Simulation summary

With r2SCAN+U, we obtain for BaCo2V2O8 [I41/acd] (at 300 K) a phonon thermal conductivity (κph) of 2.6 W/(m K), a lattice contribution to thermal conductivity in the isotopically pure limit of 2.6 W/(m K), a lattice thermal conductivity at a grain size of 100 nm of 2.1 W/(m K), a lattice thermal diffusivity of 1.0 mm²/s, a volumetric heat capacity at constant volume of 2.51 MJ/(m³ K) and an anharmonic phonon linewidth as a percentage of phonon frequency (weighted by heat capacity) of 2.2.
Calculations on chromium uranate (CrUO4) [Pbcn] (at 600 K) with r2SCAN+U yield a lattice thermal conductivity κL in the a direction of 6.1 W/(m K), a LTC along the b-axis of 3.5 W/(m K) and a lattice thermal conductivity along the c axis of 5.6 W/(m K).
With r2SCAN, we obtain for InIrO6Sc [P-31c] (at 600 K) a phonon thermal conductivity (κph) of 4.6 W/(m K), a lattice contribution to thermal conductivity in the isotopically pure limit of 4.6 W/(m K), a lattice thermal conductivity at a grain size of 100 nm of 3.3 W/(m K), a lattice thermal diffusivity of 1.4 mm²/s, a volumetric heat capacity at constant volume of 3.23 MJ/(m³ K) and an anharmonic phonon linewidth as a percentage of phonon frequency (weighted by heat capacity) of 3.1.
With r2SCAN+rVV10, we obtain for TlHoS2 [R-3m] (at 300 K) a phonon thermal conductivity (κph) of 2.0 W/(m K), a lattice contribution to thermal conductivity in the isotopically pure limit of 2.0 W/(m K), a lattice thermal conductivity at a grain size of 100 nm of 1.6 W/(m K), a lattice thermal diffusivity of 1.3 mm²/s, a volumetric heat capacity at constant volume of 1.55 MJ/(m³ K) and an anharmonic phonon linewidth as a percentage of phonon frequency (weighted by heat capacity) of 3.7.
With r2SCAN, we obtain for holmium hydride oxide (HoHO) [F-43m] (at 600 K) a phonon thermal conductivity (κph) of 14 W/(m K), a lattice contribution to thermal conductivity in the isotopically pure limit of 14 W/(m K), a lattice thermal conductivity at a grain size of 100 nm of 9.0 W/(m K), a lattice thermal diffusivity of 4.9 mm²/s, a volumetric heat capacity at constant volume of 2.86 MJ/(m³ K) and an anharmonic phonon linewidth as a percentage of phonon frequency (weighted by heat capacity) of 2.6.
With r2SCAN+rVV10, we obtain for platinum(IV) sulfide (PtS2) [R-3m] (at 300 K) a phonon thermal conductivity (κph) of 110 W/(m K), a lattice contribution to thermal conductivity in the isotopically pure limit of 110 W/(m K), a lattice thermal conductivity at a grain size of 100 nm of 29 W/(m K), a lattice thermal diffusivity of 60 mm²/s, a volumetric heat capacity at constant volume of 1.83 MJ/(m³ K) and an anharmonic phonon linewidth as a percentage of phonon frequency (weighted by heat capacity) of 0.23. In the lab, PtS2 (P-3m1) shows a thermal conductivity of 85.6 W/(m K) (film, 4 nm, in the basal plane, 295 K, optothermal Raman).
Calculations on KScSeS [R3m] (at 300 K) with r2SCAN yield a lattice thermal conductivity κL in the a direction of 5.3 W/(m K), a LTC along the b-axis of 5.3 W/(m K) and a lattice thermal conductivity along the c axis of 2.8 W/(m K).
Calculations on PbZr3O8 [I-42m] (at 300 K) with r2SCAN yield a lattice thermal conductivity κL in the a direction of 2.3 W/(m K), a LTC along the b-axis of 2.3 W/(m K) and a lattice thermal conductivity along the c axis of 1.6 W/(m K).
With r2SCAN+rVV10, we obtain for defect chalcopyrite cadmium gallium telluride (at 600 K) a phonon thermal conductivity (κph) of 1.6 W/(m K), a lattice contribution to thermal conductivity in the isotopically pure limit of 1.6 W/(m K), a lattice thermal conductivity at a grain size of 100 nm of 1.1 W/(m K), a lattice thermal diffusivity of 1.3 mm²/s, a volumetric heat capacity at constant volume of 1.28 MJ/(m³ K) and an anharmonic phonon linewidth as a percentage of phonon frequency (weighted by heat capacity) of 2.5.
With r2SCAN, we obtain for HfS5Y2 [Pnma] (at 600 K) a lattice thermal conductivity κL in the a direction of 1.5 W/(m K), a LTC along the b-axis of 2.0 W/(m K) and a lattice thermal conductivity along the c axis of 1.8 W/(m K).
Calculations on nickel(II) arsenate (Ni3(AsO4)2) [P-1] (at 300 K) with r2SCAN+U yield a lattice thermal conductivity κL in the a direction of 5.5 W/(m K), a LTC along the b-axis of 5.2 W/(m K) and a lattice thermal conductivity along the c axis of 4.8 W/(m K).
With r2SCAN+rVV10, we obtain for zinc gallium telluride (ZnGa2Te4) [I-42m] (at 300 K) a lattice thermal conductivity κL in the a direction of 6.9 W/(m K), a LTC along the b-axis of 6.9 W/(m K) and a lattice thermal conductivity along the c axis of 5.1 W/(m K).